Formula; Space group; Case; experiment; Functional; Remark; Result
fully lithiated graphite (LiC6); -; -; -; PBEsol; -; cell volume per atom 8 Å^3/atom
Gd3InP3; Pnma; -; -; PBE+U; -; E_f -1.1 eV per atom
Ti2V2CN; C2/m; ε_biax = +0.5% in the (001) plane; -; PBEsol; -; cell volume per atom 12 Å^3/atom
Ga3AlP3Sb; P3m1; on the lattice of Ga3AlAs3Sb; -; PBEsol; -; "G_VRH 35.54 GPa; Hill-averaged Young's modulus 84.91 GPa; c11 93.02 GPa; c12 27.71 GPa; c13 13.45 GPa; c33 122.3 GPa"
CdHg2Te3; Imm2; ε_biax = -1.2% in the (001) plane; -; Stillinger-Weber (force field); -; "energy relative to the unstrained structure 1.627 meV/atom; mean biaxial stress (tension positive) -0.652 GPa"
BaSrHfSnO6; Pmmm; +1.6% [010] uniaxial strain; -; r2SCAN; -; "lattice constant a 4.122 Å; length of lattice vector b 5.904 Å; cell length c 5.797 Å; calculated density 7.275 g/cc; mean NN distance 2.228 Å; first-shell O bond distance (max.) 2.077 Å"
ReSTe; P-6m2; under an applied pressure of 6 GPa; -; PBE+D3(BJ); -; net spin moment 0.1 μB/atom
hcp Mg; P63/mmc; at 1.5 GPa; Mg (P63/mmc) at ambient pressure: volume 23.24 Å³/atom (diffraction); r2SCAN; -; cell volume per atom 22 Å^3/atom
cubic cesium hexafluoroaluminate; -; -; -; r2SCAN; -; static dielectric constant ε0 9
Hf3SiO8; Cmmm; -; -; PBEsol; -; "calculated density 8.589 g/cc; mean NN distance 1.916 Å"
SiGe3; P3m1; -; -; PBE; -; "calculated density 4.449 g/cc; mean NN distance 2.450 Å; lattice constant a 4.005 Å; cell length c 6.610 Å; avg. NN distance at the Si site (4 neighbors) 2.445 Å"
Na2SbNbO6; R-3; -; -; PBEsol; -; static dielectric constant ε0 33
HfTi3O8; Immm; ε_biax = +3.6% in the (001) plane; -; r2SCAN; -; "first-shell Ti bond distance (max.) 2.060 Å; out-of-plane strain ε⊥ for the (001) orientation -1.182 %"
VSnS4; Cmmm; at 0.5 GPa; -; MS2; -; theoretical bandgap 0.0 eV
germanium (Ge); -; -; volume 22.63 Å³/atom (298 K, diffraction); PBE; -; cell volume per atom 24 Å^3/atom
BiSbI6; -; 2D slab; -; PBEsol; without LO-TO splitting; highest phonon wavenumber at q = 0 (without LO–TO splitting) 167 cm-1
GaAl3O6; R-3; -; -; r2SCAN; -; "c33 351.9 GPa; c44 92.16 GPa; ν_VRH 0.243; longitudinal sound velocity vl (polycrystalline) 9.220 km/s; polycrystalline shear wave velocity 5.370 km/s; Debye temperature from elastic constants 844.7 K"
W2TaReS8; P-6m2; -1% uniaxial strain along [11-20]; -; PBE+D3(BJ); -; net spin moment 0.0 μB/atom
ZrTiSi2; Pmn21; -3% uniaxial strain along [100]; -; PBE; -; "lattice constant a 3.615 Å; length of lattice vector b 6.867 Å; cell length c 5.208 Å; calculated density 5.015 g/cc; mean NN distance 2.523 Å; distance from titanium to the closest atom in its first coordination shell 2.567 Å"
MoSiC2; P3m1; -; -; PBEsol; -; "lattice constant a 3.099 Å; cell length c 16.47 Å; calculated density 5.385 g/cc; mean NN distance 1.917 Å; distance from silicon to the closest atom in its first coordination shell 1.880 Å; first-shell Si bond distance (max.) 1.938 Å"
LiInBiCl; P-6m2; -; -; PET-MAD-S 1.6 (machine-learned potential); -; cell volume per atom 33 Å^3/atom
TiNbGe2; Cmmm; -1% biaxial strain in the (001) plane; -; PBEsol; -; cell volume per atom 16 Å^3/atom
B2PN; -; 2D slab; -; r2SCAN; -; lowest ω_opt(Γ) (< 0 if imaginary) 102.1 cm-1
zinc selenide (ZnSe); -; -; band gap 2.7 eV (p-type); HSE06@PBE; -; theoretical minimum direct band gap 2.331 eV